Simulation summary

| Formula | Space group | System | experiment | Method | Remark | Result |
|---|---|---|---|---|---|---|
| CaZrAg2Pb2 | P-62m, No. 189 | pressure: 2 GPa | - | DFT (PBE) | - | calculated bandgap 0.0 eV |
| Ge2SbAsTe5 | P3m1, No. 156 | - | - | rev-vdW-DF2 | doubtful: the gap is so narrow that the bands may be crossed or inverted | calculated bandgap 0.1 eV |
| TaNbCN | P63mc, No. 186 | (0001)-plane biaxial strain: +0.8% | - | DFT (PBEsol) | - | lattice parameter along the a axis 3.125 angstrom; cell length c 10.48 angstrom; density 11.23 g/cm³; avg. NN distance rNN 2.188 angstrom; d_min(N–first shell) 2.277 angstrom; maximum distance from N to its first-shell neighbors 2.333 angstrom |
| ordered W0.5Mo0.5S2 | P-3m1, No. 164 | +1.5% biaxial (0001) strain at constant perpendicular cell length | - | GFN1-xTB (tight binding) | - | strain energy Es 5.163 meV atom⁻¹; mean in-plane stress (negative in compression) 3.092 GPa |
| TiCo2Al2 | I4mm, No. 107 | +1% [100] uniaxial strain | - | DFT (PBE) | - | density of states within about 0.2 eV of the Fermi energy 0.732 states/eV per atom |
| Ni-diopside (CaNiSi2O6) | - | -2% [001] uniaxial strain | unstrained CaNiSi2O6 (C2/c): volume 10.88 Å³/atom (diffraction) | DFT (PBE) | - | volume per atom 11 A^3/atom |
| HfNi2Sb | P63/mmc | -1.5% biaxial strain in the (11-20) plane | - | DFT (PBE) | - | lattice parameter along the a axis 4.185 angstrom; cell length c 8.144 angstrom; density 11.07 g/cm³; avg. NN distance rNN 2.567 angstrom; d_min(Hf–first shell) 2.707 angstrom; maximum distance from Hf to its first-shell neighbors 3.195 angstrom |
| Co2Pt5NiSi8 | Cm | +1% uniaxial strain along [100] | - | MACE-MPA-0 (machine-learned potential) | - | strain energy Es 0.675 meV atom⁻¹; applied uniaxial stress (σ > 0 for tension) 1.569 GPa |
| ordered Ta0.2Nb0.8N | C2/m, No. 12 | - | - | DFT (r2SCAN) | - | d_min(Nb–first shell) 2.176 angstrom; maximum distance from Nb to its first-shell neighbors 2.407 angstrom |
| W | - | - | bulk modulus 323 GPa (bcc) | LAK | - | bulk modulus B0 306 GPa |
| GeBiSbTe4 | I-4m2, No. 119 | - | - | WC | doubtful: it includes the strain energy of another functional's geometry | heat of formation 0.0 eV atom⁻¹ |
| InGaAl2SbAs3 | Amm2 | - | - | DFT (PBEsol) | - | heat of formation -0.3 eV atom⁻¹ |